| Formula | Symmetry | System | observed | Theory | Remark | top zone-centre optical mode [cm⁻¹] |
|---|---|---|---|---|---|---|
| Cu3GaIn2Se6 | P-4m2, tetragonal | - | - | revPBE+D3(BJ) | without LO-TO splitting | 241 |
| rutile GeO2 | P42/mnm | -1% uniaxial strain along [001] | unstrained GeO2 (rutile, P42/mnm): highest zone-centre phonon = 870 cm⁻¹ (single crystal, nonpolarized backscattering Raman) | DFT-PBE | without LO-TO splitting | 789 |
| ordered Si0.5Ge0.5 | Pmma, orthorhombic | ε_biax = -2.4% in the (100) plane | Si0.5Ge0.5 (diamond-type random alloy, Fd-3m): highest zone-centre phonon = 490 cm⁻¹ (film, 300 K, Raman scattering) | Tersoff (force field) | without LO-TO splitting | 527 |
| ordered Ga0.5Al0.5Sb | R3m, rhombohedral | ε_biax = +2.4% in the (0001) plane | - | PET-OMAD-S (machine-learned potential) | without LO-TO splitting | 312 |